DFT results

Task: estimate the GW (G0W0 from r²SCAN) result for CaF2 (Fm-3m).
Answer: computed band-gap energy 11.63 eV
When CaF2 (Fm-3m) is measured, the band gap is 11.8 eV.

Q: What does HSE06 give for K2Hf2S5 (C2/c, #15)?
A: The computed band-gap energy is 3.07 eV.

Q: What does HSE06 give for KGdS2 (R-3m, #166)?
A: The computed band-gap energy is 3.26 eV.
In experiments on KGdS2 (R-3m), the band gap is 3.76 eV (doped, band edge in photoluminescence excitation).

Task: estimate the HSE06 result for AgIn3P2Te2 (P-4m2, #115).
Answer: computed band-gap energy 0.71 eV

Task: estimate the r²SCAN0 result for Ba5Si8O21 (C2/c, #15).
Answer: computed band-gap energy 7.39 eV

Task: estimate the HSE06 result for antiperovskite Ca3BiN (Pm-3m).
Answer: computed band-gap energy 1.05 eV

Q: What does HSE06 give for Ga4Bi3As (P-43m, #215)?
A: The computed band-gap energy is 0.00 eV.

Q: What does r2SCAN give for Sr3As4 (Fdd2, #43)?
A: The computed band-gap energy is 0.88 eV.

Task: estimate the HSE06 result for LaSeF (P63/mmc, #194).
Answer: computed band-gap energy 2.62 eV
As measured, it has a band gap of 2.81 eV (powder, diffuse reflectance).

Q: What does HSE06 give for wurtzstannite Cu2CdGeS4?
A: The computed band-gap energy is 1.72 eV.
When Cu2CdGeS4 (Pmn21) is measured, the band gap is 2.05 eV (orthorhombic wurtzite-like, quoted from earlier experiment).

Q: What does r²SCAN+U give for Sc4V2O9 (P-3c1, #165)?
A: The computed band-gap energy is 1.48 eV.

Task: estimate the PBEsol result for NbPSe (Immm, #71).
Answer: computed band-gap energy 0.00 eV